Calculated properties

| compound | symmetry | lab value | method | isotropic shear modulus [GPa] | isotropic Young's modulus [GPa] | isotropic Poisson's ratio | elastic constant C11 [GPa] | elastic constant C12 [GPa] | elastic constant C13 [GPa] |
|---|---|---|---|---|---|---|---|---|---|
| ThMn12-type TiBe<sub>12</sub> | - | shear modulus = 128 GPa (D2b), Young's modulus = 282 GPa (D2b), Poisson's ratio = 0.099 (D2b) | r2SCAN+D3 | 153 | 333 | 0.0866 | 390 | -7.1 | 28.9 |
| yttrium gallium garnet (Y<sub>3</sub>Ga<sub>5</sub>O<sub>12</sub>) | - | shear modulus = 92 GPa (garnet, single crystal, average from measured elastic constants, Brillouin scattering), Young's modulus = 235 GPa (garnet, single crystal, average from measured elastic constants, Brillouin scattering), Poisson's ratio = 0.28 (garnet, single crystal, average from measured elastic constants, Brillouin scattering), C11 = 290 GPa (garnet), C12 = 116 GPa (single crystal) | revPBE+D3 | 81.5 | 209 | 0.281 | 260 | 108 | 108 |
| BaV<sub>2</sub>O<sub>6</sub>·H<sub>2</sub>O | P2<sub>1</sub>2<sub>1</sub>2<sub>1</sub> | - | BEEF-vdW | 14.9 | 37.5 | 0.256 | 51.3 | 21.5 | 16.7 |
| chalcopyrite ZnGeAs<sub>2</sub> | I-42d | - | BEEF-vdW | 36.0 | 88.7 | 0.233 | 88.7 | 38.4 | 39.0 |
| cubic KTaO<sub>3</sub> | - | shear modulus = 124 GPa, Young's modulus = 316 GPa, Poisson's ratio = 0.27, C11 = 393.6 GPa, C12 = 103 GPa (cubic, single crystal, 298 K) | HSEsol | 141 | 350 | 0.238 | 494 | 86.9 | 86.9 |
| tetragonal CsPb2Br5 | I4/mcm | - | vdW-DF-cx | 10.8 | 26.8 | 0.238 | 38.3 | 21.0 | 9.0 |
| rocksalt EuO | - | C11 = 192 GPa (single crystal, 78 K, ultrasonic velocities), C12 = 42.5 GPa (78 K) | HSEsol | 65.4 | 161 | 0.235 | 208 | 48.1 | 48.1 |
| hcp Tc | - | shear modulus = 123 GPa (hcp, polycrystal, 298 K), Young's modulus = 322 GPa (hcp, polycrystal, 298 K), Poisson's ratio = 0.316 (hcp, polycrystal, 78 K) | DFT-PBE | 135 | 352 | 0.304 | 486 | 228 | 179 |